Compound; Symmetry; System; Theory; Result; experiment
In2IrO5; Pc; -; r²SCAN; formation energy per atom -1.43 eV/atom; -
TaW2N5; Cmcm; -; r²SCAN; "density 10.64 g/cc; signed distance to the hull of all other phases (positive above) 366 meV/atom; cohesive energy Ec 6.39 eV/atom; density of states at the Fermi energy 0.09 per eV per atom"; -
alpha-KAlH4; -; -; r²SCAN; volume 15.2 Å³ per atom; volume 16.02 Å³/atom (diffraction)
Hf3Ti4Fe16In; P-43m; (210) surface plane; r²SCAN; surface formation energy 2.55 J m-2; -
CoRh2Te4; Fd-3m; -; r²SCAN; volume 23.8 Å³ per atom; -
K2Fe2TiO6; C222_1; -; HSE; volume 18.0 Å³ per atom; -
Y2MoO5; C2/m; -; r²SCAN; volume 13.2 Å³ per atom; -
Cr4Ga17Ge4; I4/m; -; r²SCAN; magnetization M 0.00 μB per atom; -